According to DFT-HSE06, PbRu$_2$O$_6$ (P$\bar{3}$1m, No. 162) has a volume of 13.3 Å³ per atom.

According to r²SCAN+rVV10, Tl$_2$SbBi (I$\bar{4}$2d, No. 122) has a density of states within about 0.2 eV of the Fermi level of 0.143 states/eV per atom.

At the SOGGA level, RbTlO$_2$ (R3m, No. 160) shows an electron effective mass of 0.28 electron masses.

According to PET-MAD-S 1.6 (machine-learned potential), BaSr$_3$Ni$_4$Si$_4$ (I4mm, No. 107) (under 1 GPa) has a lowest optical phonon at the zone centre (negative if imaginary) of 80.55 cm⁻¹.

At the DFT-PBEsol level, Ca$_2$Zn$_2$SiGe (P$\bar{6}$m2, No. 187) shows a lowest optical phonon at the zone centre (negative if imaginary) of 56.77 cm⁻¹.

At the PBEsol+DMFT level, Mn2Pb2Y (I4/mmm) (remark: not the ground state) shows a largest lasting moment of a d shell in the paramagnet of 3.700 μB and a largest instantaneous moment of a d shell of 3.805 μB.

At the r²SCAN+D3(BJ) level, zirconium(IV) sulfide (R$\bar{3}$m, No. 166) (biaxially strained by +3% in the (0001) plane, cell otherwise fixed) shows a theoretical band gap of 1.26 eV. Experiment gives ZrS2 (P-3m1) a band gap of 1.68 eV (n-type).

At the DFT-PBEsol level, coesite (SiO2) (C2/c) (+0.5% biaxial strain in the (010) plane) shows an energy relative to the unstrained cell of 0.406 meV/atom and a mean in-plane stress, positive in tension of 1.133 GPa.

At the PBEsol+D3(BJ) level, Ag2P2O7 (C2/m) shows a density of states within about 0.4 eV of the Fermi level of 0.317 states/eV per atom.

At the HISS+SOC level, PbSi$_3$CGe$_3$ (Pmm2, No. 25) shows a volume of 19.8 Å³ per atom.

According to DFT-PBEsol, CaGa$_2$S$_2$Se$_2$ (Cccm, No. 66) (remark: without LO-TO splitting) has a highest zone-center phonon of 373 cm⁻¹.

According to DFT-PBEsol, MgBiS$_2$I (C2/m, No. 12) has an electron effective mass of 0.32 electron masses.

At the r²SCAN+D4 level, Ga$_5$P$_3$AsSb (R3m, No. 160) shows a volume of 22.1 Å³ per atom.

According to DFT-PBEsol, Hg6S3Se2Te (P3m1) (remark: without LO-TO splitting) has a highest zone-center phonon of 265 cm⁻¹.

At the DFT-r2SCAN level, Al$_3$P$_2$N (P$\bar{4}$m2, No. 115) shows a density of 2.641 g/cm³, a mean distance to the nearest neighbour of 2.187 Å, a lattice constant a of 3.647 Å, a lattice constant c of 14.84 Å and a mean distance from the N site to its 4 nearest neighbours of 2.003 Å.

At the r²SCAN+D3(BJ)-ATM level, Ba$_3$SiSeS$_3$O (R3m, No. 160) shows a formation energy of -2.20 eV per atom.

According to DFT-r2SCAN, Cr3N (P6322) (-3% biaxial strain in the (0001) plane) has a lowest optical phonon at the zone centre (negative if imaginary) of 138.2 cm⁻¹.

According to DFT-HSE06, Sr$_2$CuZn (R3m, No. 160) has a volume of 34.0 Å³ per atom.

According to HSE06+D3, ethanedinitrile (Pbca, No. 61) (under 1 GPa) has a volume of 15.6 Å³ per atom.

According to DFT (LDA), beta-wolfram has a volume of 15.6 Å³ per atom. Experimentally, it has a volume of 16.42 Å³/atom (diffraction).

According to r²SCAN+D3(BJ)-ATM, VRuSi (I4mm, No. 107) has a resistivity times mean free path, ρλ (in the basal plane) of 13.42 10⁻¹⁶ Ω m² and a resistivity times mean free path, ρλ (along c) of 7.987 10⁻¹⁶ Ω m².

According to DFT-PBEsol, face-centered tetragonal indium metal has a volume of 25.5 Å³ per atom. In the lab, it shows a volume of 25.49 Å³/atom (diffraction).

At the rVV10 level, Ti$_3$Ru (Immm, No. 71) shows a volume of 15.9 Å³ per atom.

According to optB88-vdW, LiHgI$_3$ (C2/m, No. 12) has a theoretical smallest direct gap of 1.619 eV.

At the DFT-r2SCAN level, Nb3CrC4 (Pm-3m) (+2% biaxial strain in the (001) plane) shows a lowest optical phonon at the zone centre (negative if imaginary) of 174.5 cm⁻¹.

According to DFT-HSE06, Zr$_4$GeC$_2$S (P$\bar{6}$m2, No. 187) has a theoretical band gap of 0.00 eV.

At the GAM level, SrCuRuGe$_2$ (I$\bar{4}$m2, No. 119) shows a formation energy of -0.06 eV per atom.

According to DFT-HSE06, CuInAl$_3$GaO$_8$ (R3m, No. 160) (biaxially strained by -1.5% in the (0001) plane, cell otherwise fixed) (remark: without LO-TO splitting) has a highest zone-center phonon of 818 cm⁻¹.

At the DFT-HSE06 level, MgCd$_3$SeTe$_2$S (Pm, No. 6) shows a volume of 30.6 Å³ per atom.

At the DFT-HSE06 level, RhNi$_2$AgAl$_4$ (P4/mmm, No. 123) shows a formation energy of -0.63 eV per atom.

According to EAM (force field), Ti$_4$WNi$_3$ (P4/mmm, No. 123) (remark: doubtful: it relaxed to a cell whose proportions differ from the given one's by over 8%; without LO-TO splitting) has a highest zone-center phonon of 263 cm⁻¹.

At the BEEF-vdW level, tetradymite (Bi2Te2S) (R-3m) shows a theoretical smallest direct gap of 0.575 eV. Experimentally, it has a band gap of 0.22 eV (polycrystal, from the Seebeck coefficient against temperature).